Calculated properties

Task: estimate the GGA-PBE result for Hf2W2AlC3 (P-3m1) (+3% biaxial strain in the (0001) plane).
Answer: DOS within ~0.4 eV of EF 0.334 states/eV per atom, strain energy per atom 30.00 meV/atom and mean biaxial stress (tension positive) 11.38 GPa

Task: estimate the MACE-MPA-0 (machine-learned potential) result for Pb2HfZrO6 (R3m).
Answer: cell volume per atom 15.0 A^3/atom

Q: What does r²SCAN give for scandium aluminate (Cm)?
A: The formation energy from the elements is -3.48 eV atom⁻¹.

Q: What does GGA-PBEsol give for ZB indium phosphide (+2.4% shear strain between [110] and [001])?
A: The lowest optical phonon frequency at Γ (imaginary shown as negative) is 296.5 cm-1.

Task: estimate the optB88-vdW result for HgMgI₄ (P4̄m2).
Answer: cell volume per atom 40.5 A^3/atom

Task: estimate the GGA-PBE result for NiPdPtFe₃ (Amm2) (-1.6% uniaxial strain along [100]).
Answer: magnetic moment per atom 1.64 μB/atom

Q: What does GGA-PBE give for La2MnAlO6 (P4/mmm) (remark: doubtful)?
A: The near-EF spin polarization is 17.35 %.

In experiments on GeO2 (P3221), the C11 is 64 GPa (single crystal, Brillouin scattering), the C12 is 25.1 GPa (single crystal, Brillouin scattering) and the C13 is 32 GPa (single crystal, Brillouin scattering). In experiments on GeO2 (amorphous), the shear modulus is 18 GPa. In experiments on GeO2 (amorphous, vitreous), the Young's modulus is 45 GPa (77 K).
Task: estimate the GGA-PBEsol result for alpha-quartz GeO2 (P3221).
Answer: GH 25.09 GPa, modulus of elasticity (Hill average) 61.58 GPa, C11 56.63 GPa, C12 20.54 GPa and C13 23.60 GPa

Task: estimate the GGA-PBE result for TiZr2TaSi4 (Pmm2) (+0.8% uniaxial strain along [010]).
Answer: longest Si bond length in the first coordination shell 3.094 Å and average strain perpendicular to the loading direction -0.361 %

Q: What does GGA-PBE give for Al₂Zn₂CdO₆ (R3m)?
A: The cell volume per atom is 11.5 A^3/atom.

Q: What does rVV10 give for SnWS2Se2 (P3m1)?
A: The crystal density is 6.415 g cm⁻³, the mean nearest-neighbour distance is 2.582 Å, the lattice constant a is 3.613 Å, the lattice parameter c is 12.01 Å and the mean W-site bond distance (CN = 6) is 2.560 Å.

Q: What does GGA-PBEsol give for dinickel germanide (P6₃/mmc) (on the lattice of Pt2Ge)?
A: The largest atomic spin magnetic moment is 0.000 μ_B.

Q: What does PBE0@PBE give for SnCdO₂ (P4mm)?
A: The computed smallest valence-to-conduction band gap at the same k-point is 1.976 eV.

Task: estimate the r²SCAN result for SnSi₃C₂Ge₂ (Cmm2).
Answer: lattice constant a 6.336 Å, cell length b 7.731 Å, lattice parameter c 5.315 Å, crystal density 4.748 g cm⁻³ and mean nearest-neighbour distance 2.081 Å

Task: estimate the LDA result for Li2CdSnS4 (Pmn21) (+2.4% biaxial strain in the (001) plane).
Answer: CBM effective mass 0.24 m0

Task: estimate the BLYP result for B2 LiAu (on the lattice of AuZn).
Answer: DOS within ~0.2 eV of EF 0.215 states/eV per atom, average vF 10.97 10⁵ m/s, GH 9.47 GPa, modulus of elasticity (Hill average) 25.86 GPa, C11 35.03 GPa and C12 30.39 GPa

Task: estimate the RPBE result for Mn2Rh2SbAs3 (Pm).
Answer: magnetic moment per atom 0.00 μB/atom

Q: What does MACE-MPA-0 (machine-learned potential) give for NiCo₂Ti₂Si₄ (P3m1)?
A: The cell volume per atom is 13.9 A^3/atom.

Task: estimate the GGA-PBEsol result for AuC₆ (P6/mmm) (remark: doubtful).
Answer: lattice parameter c 5.427 Å

Q: What does SevenNet-0 (machine-learned potential) give for GaInSc₂Se₆ (R3) (+2% biaxial strain in the (0001) plane)?
A: The strain energy per atom is 5.410 meV/atom and the mean biaxial stress (tension positive) is 1.720 GPa.

Q: What does PBE+D3(BJ) give for MgSnO₂ (P4mm)?
A: The computed E_gap is 1.46 eV.

Task: estimate the GGA-PBEsol result for CdSSe4 (Pmn21) (remark: without LO-TO splitting).
Answer: highest Γ-point phonon frequency 430 cm-1

Q: What does PET-OMAD-S (machine-learned potential) give for YSc3Al2N6 (P3m1) (P3m1 order with 8% unlike pairs)?
A: The formation energy from the elements is -1.71 eV atom⁻¹.

Q: What does GGA-PBEsol give for Ga₃In₂Sb₅ (R3m)?
A: The formation energy from the elements is -0.08 eV atom⁻¹.